* Bi2Ti4Sb5As in #38, (010) plane strained biaxially by -1.2%: PET-OMat-S (machine-learned potential) (remark: without LO-TO splitting) highest Γ-point phonon frequency 267 1/cm
* CaAg2Se2 in P-3m1: DFT-PBEsol (remark: without LO-TO splitting) highest Γ-point phonon frequency 189 1/cm
* β-GaS in P63/mmc: PET-OMat-S+D3(BJ) (machine-learned potential) (remark: without LO-TO splitting) highest Γ-point phonon frequency 357 1/cm; vs measured: highest zone-centre phonon = 359.9 cm⁻¹ (β, 298 K, A1g mode, Raman)
* ZnAgYLa in #216: PBEsol+SOC (remark: without LO-TO splitting) highest Γ-point phonon frequency 128 1/cm
* PdCaAs2O6 in #146: DFT-r2SCAN (remark: without LO-TO splitting) highest Γ-point phonon frequency 765 1/cm
* rock-salt indium nitride, biaxially strained by -2.4% in the (110) plane, cell otherwise fixed: GFN1-xTB (tight binding) (remark: without LO-TO splitting) highest Γ-point phonon frequency 302 1/cm; vs measured: InN (F-43m): highest zone-centre phonon = 457 cm⁻¹ (film, Raman scattering)
* Ga2MgGeO6 in #146, in the MgGa2SnO6 lattice: DFT-r2SCAN (remark: without LO-TO splitting) highest Γ-point phonon frequency 632 1/cm
* Zr3SSe5 in #156, 4 GPa: rVV10 (remark: without LO-TO splitting) highest Γ-point phonon frequency 311 1/cm